Simulation summary

In4B4As3Bi5 in Pmm2; PBE+D3(BJ); density of states within about 0.4 eV of the Fermi energy 0.374 states/eV per atom
orthorhombic gallium(III) antimonide (GaSb) in Cmcm, using the InSb cell parameters; r²SCAN+D3(BJ); density of states within about 0.4 eV of the Fermi energy 0.427 states/eV per atom
orthorhombic HfTa$_2$TiO$_8$ in Cmm2; PBEsol; density of states within about 0.4 eV of the Fermi energy 0.443 states/eV per atom; spin polarisation in the vicinity of the Fermi level 43.07 %; largest local spin magnetic moment μ$_{spin}$ 0.812 μB
WTiSi2 in Pm; PBE; density of states within about 0.4 eV of the Fermi energy 0.557 states/eV per atom
monoclinic GaSn$_{11}$ in Cm, -2.4% (001) biaxial strain, out-of-plane dimension fixed; PBEsol; density of states within about 0.4 eV of the Fermi energy 0.450 states/eV per atom; mean in-plane normal stress in the tension-positive convention -3.284 GPa
monoclinic HfTi$_2$C$_3$ in C2/m, uniaxial strain ε = +2% along [100]; PBEsol; density of states within about 0.4 eV of the Fermi energy 0.164 states/eV per atom
trigonal TiW$_2$MoS$_8$ in P3m1; optB88-vdW; density of states within about 0.4 eV of the Fermi energy 0.138 states/eV per atom
hexagonal Hf$_6$AlSiC$_4$ in P$\bar{6}$m2; LDA; density of states within about 0.4 eV of the Fermi energy 0.257 states/eV per atom
monoclinic tungsten(IV) sulfide (WS$_2$) in P2$_1$/c; PBE; density of states within about 0.4 eV of the Fermi energy 0.253 states/eV per atom
orthorhombic zirconium diphosphide (ZrP$_2$) in Pnma, uniaxial strain ε = -1.5% along [010]; LDA (remark: doubtful: the average over energy may be far from the value at the Fermi level itself, and can even change the other way); density of states within about 0.4 eV of the Fermi energy 0.178 states/eV per atom
trigonal Pt$_2$Se$_3$Te in P$\bar{3}$m1, (0001)-plane biaxial strain: +1%; r²SCAN+D3(BJ); density of states within about 0.4 eV of the Fermi energy 0.274 states/eV per atom; energy difference ΔE with respect to the unstrained lattice 2.667 meV/atom; mean in-plane normal stress in the tension-positive convention 1.817 GPa
rhombohedral Pb$_6$C$_5$Ge in R3; PBEsol; density of states within about 0.4 eV of the Fermi energy 0.083 states/eV per atom
tetragonal CrAu$_4$ in I4/m, opposite spins on successive (001) layers; PBE; density of states within about 0.4 eV of the Fermi energy 0.392 states/eV per atom; largest local spin magnetic moment μ$_{spin}$ 3.561 μB; energy relative to the FM-initialized state -102.0 meV per Cr atom; vs experimental value: CrAu4 (Au4X structure, I4/m): ordered moment 3.2 μB (for Cr, literature magnetic measurement)
trigonal AuCoSn$_2$ in P3m1, (0001)-plane biaxial strain: +0.5%; r2SCAN (remark: doubtful: the average over energy may be far from the value at the Fermi level itself, and can even change the other way); density of states within about 0.4 eV of the Fermi energy 0.626 states/eV per atom
CsRbAg2F6 in I422; LDA (remark: doubtful); density of states within about 0.4 eV of the Fermi energy 0.254 states/eV per atom
Hf3ZrTi2N6 in P-1; r²SCAN+SOC; density of states within about 0.4 eV of the Fermi energy 0.361 states/eV per atom